* hexagonal yttrium sesquioxide [No. 164]: PET-MAD-S 1.6 (machine-learned potential) atomic volume 14 Å³/atom [expt.: Y2O3 (Ia-3): volume = 14.90 Å³/atom (295 K, diffraction)]
* Ti3Co3Ge2Si [P-62m]: DFT (PBEsol) atomic volume 13 Å³/atom
* antifluorite dilithium telluride: PBE+D2 atomic volume 22 Å³/atom [expt.: volume = 22.93 Å³/atom (diffraction)]
* TiRu2Nb [No. 225]: PW91 atomic volume 15 Å³/atom
* tellurium (Te) [No. 221], -2% biaxial strain in the (001) plane: DFT (LDA) atomic volume 30 Å³/atom [expt.: unstrained Te (P3121): volume = 33.94 Å³/atom (diffraction)]
* GeSi3 [No. 115]: GFN1-xTB (tight binding) atomic volume 23 Å³/atom
* wurtzite gallium monophosphide [No. 186]: RPBE atomic volume 22 Å³/atom [expt.: GaP (F-43m): volume = 20.24 Å³/atom (diffraction)]
* AlSc2N3 [No. 12], C2/m order with 39% unlike pairs: PET-OMAD-S+D3(BJ) (machine-learned potential) atomic volume 10 Å³/atom
* NiBN2 [P-3m1], at 8 GPa: rev-vdW-DF2 atomic volume 9 Å³/atom
* HgCdSe2 [No. 115], at 3 GPa: DFT (PBEsol) atomic volume 28 Å³/atom
* In4Ga2P3Sb2As [Cm]: DFT (PBEsol) atomic volume 27 Å³/atom
* Al3GaN4 [No. 156], -1.6% uniaxial strain along [0001]: DFT (PBEsol) atomic volume 11 Å³/atom
* VTa5N6 [No. 174], +1% uniaxial strain along [1-100]: DFT (PBEsol) atomic volume 11 Å³/atom
* FeCo [No. 65], +3% uniaxial strain along [100]: MEAM (force field) atomic volume 11 Å³/atom [expt.: unstrained FeCo (Pm-3m): volume = 11.66 Å³/atom (diffraction)]
* niobyl phosphate (NbPO5) [No. 129], started as P4/n: MACE-MPA-0+D3(BJ) (machine-learned potential) atomic volume 12 Å³/atom [expt.: NbPO5 (P4/n): volume = 11.97 Å³/atom (298 K, diffraction)]
* CuAl2-type dimolybdenum boride: SevenNet-l3i5 (machine-learned potential) atomic volume 12 Å³/atom [expt.: volume = 12.15 Å³/atom (diffraction)]
* MoZrC2 [No. 166], -1.2% uniaxial strain along [0001]: optB88-vdW atomic volume 11 Å³/atom
* NbVCSn [Pmm2], at 10 GPa: MACE-MPA-0 (machine-learned potential) atomic volume 16 Å³/atom
* GeSi2O6 [No. 5], -2.4% biaxial strain in the (001) plane: DFT (PBEsol) atomic volume 13 Å³/atom
* Sn5S2Se2Te [No. 44], +0.75% biaxial strain in the (010) plane: PET-OMat-S (machine-learned potential) atomic volume 28 Å³/atom
* Ga2Al3P2As3 [Imm2]: DFT (PBE) atomic volume 22 Å³/atom
* V2PbBaO6 [No. 187]: PET-OMat-S (machine-learned potential) atomic volume 14 Å³/atom
* Al2GaScN4 [No. 123]: DFT (r2SCAN) atomic volume 9 Å³/atom
* In6Ag4Rb [No. 187]: DFT (PBEsol) atomic volume 23 Å³/atom